Calculated properties

Compound	Space group	System	observed	Method	Remark	Mean atomic volume [Å^3/atom]
lanthanum cobalt bismuth antimonide La4CoBiSb	Amm2	-	-	HSE06	-	30.1
molybdenum gallium carbide Mo3GaC2	P6_3/mmc	-	-	PET-OMat-S (machine-learned potential)	-	12.5
silver oxide Ag2O	R-3m	+2.4% isotropic strain within the (0001) plane	unstrained Ag2O (Pn-3m): volume = 17.98 Å³/atom (diffraction)	PET-MAD-S 1.6 (machine-learned potential)	-	14.5
rock-salt ZnS	Fm-3m	-	ZnS (10-layer polytype, P63mc): volume = 19.76 Å³/atom (diffraction)	PBEsol	-	15.8
Hg3BiI3	Pm	-1.5% uniaxial strain along [010]	-	PET-MAD-S 1.6 (machine-learned potential)	-	39.5
Bi2PTe3	Cm	-	-	r2SCAN+D3(BJ)	-	32.0
Mg6Pd8SbAs	P2/m	-	-	PET-OMAD-S (machine-learned potential)	-	15.8
MnBPb	P2_1/m	parallel magnetic moments	-	r2SCAN	doubtful	18.0